Calculations on HfZrNb<sub>2</sub>O<sub>8</sub> (space group Amm2, #38) ((001) in-plane biaxial strain of +1%) with r2SCAN meta-GGA (remark: doubtful: the average over energy may be far from the value at the Fermi level itself, and can even change the other way) yield a N(E) within ~0.4 eV of E<sub>F</sub> of 0.553 states/eV per atom.

Calculations on NiAl<sub>2</sub> (space group P-3m1, #164) with MEAM (force field) yield a lowest Γ-point phonon frequency excluding acoustic modes (imaginary reported as negative) of 205.3 cm-1.

Calculations on InGa<sub>4</sub>P<sub>2</sub>Bi<sub>3</sub> (space group R3m, #160) with PET-MAD-S 1.6 (machine-learned potential) yield a bulk elastic modulus of 50 GPa.

With SevenNet-l3i5 (machine-learned potential), we obtain for KScSn<sub>2</sub>O<sub>6</sub> (space group P4/mmm, #123) a lowest Γ-point phonon frequency excluding acoustic modes (imaginary reported as negative) of -259.7 cm-1.

Calculations on GeSe (space group Cmcm, #63) with DFT-LDA yield an average volume per atom of 21.3 Å³ per atom. Experimentally, GeSe (Pnma) has a volume of 22.91 Å³/atom (diffraction).

Calculations on zinc-blende BP with PBE+D3 yield an ε(0) of 9.3. Experimentally, BP (F-43m) has a static permittivity of 11 (cubic, 298 K).

Calculations on Cr<sub>2</sub>PCl (space group P-4m2, #115) with DFT (PBE) (remark: doubtful: the cell is unstable against strain in DFT) yield an elastic stiffness constant C<sub>11</sub> of 74.40 GPa, an elastic stiffness constant C<sub>12</sub> of 15.00 GPa, an elastic stiffness constant C<sub>13</sub> of 38.35 GPa, an elastic stiffness constant C<sub>33</sub> of 127.1 GPa and an elastic stiffness constant C<sub>44</sub> of -14.20 GPa.

Calculations on YbGeAsCl (space group R3m, #160) with rev-vdW-DF2 yield a formation enthalpy of -1.25 eV per atom.

With DFT (PBE), we obtain for Si<sub>6</sub>C<sub>5</sub>Ge (space group P31m, #157) an average volume per atom of 11.9 Å³ per atom.

With DFT (PBEsol), we obtain for In<sub>4</sub>B<sub>4</sub>As<sub>3</sub>Sb<sub>5</sub> (space group Pmm2, #25) a density ρ of 5.934 g cm⁻³, a mean nearest-neighbour (NN) spacing of 2.373 angstrom, an a of 3.918 angstrom, a cell parameter along the b axis of 3.960 angstrom, a lattice parameter c of 24.10 angstrom and a mean distance between the boron site and the 4 closest atoms of 2.294 angstrom.

With DFT (PBEsol), we obtain for TaNb<sub>3</sub>Co<sub>12</sub> (space group Pmm2, #25) a N(E) within ~0.4 eV of E<sub>F</sub> of 1.076 states/eV per atom.

With DFT (PBEsol), we obtain for ZnO (space group P42/mnm) (at 1.5 GPa) a lowest Γ-point phonon frequency excluding acoustic modes (imaginary reported as negative) of 28.23 cm-1.

With DFT-LDA, we obtain for a sheet of GaSe (on the lattice of GaS) a VBM depth below vacuum of 5.62 eV.

Calculations on WMoN2 (space group P-3m1) (-1.5% biaxial strain in the (0001) plane) with DFT (PBEsol) yield a N(E) within ~0.2 eV of E<sub>F</sub> of 0.436 states/eV per atom, an average band velocity magnitude at E<sub>F</sub> of 7.500 10⁵ m/s, an elastic strain energy of 10.15 meV/atom and a ⟨σ<sub>∥</sub>⟩ (tension positive) of -11.50 GPa.

With DFT (PBEsol), we obtain for ZnAl<sub>2</sub>GeO<sub>6</sub> (space group I4/m, #87) a conduction-band effective mass of 0.29 m_0.

With DFT (PBEsol), we obtain for Ba<sub>2</sub>LaTaO<sub>6</sub> (space group R-3, #148) an average volume per atom of 15.9 Å³ per atom.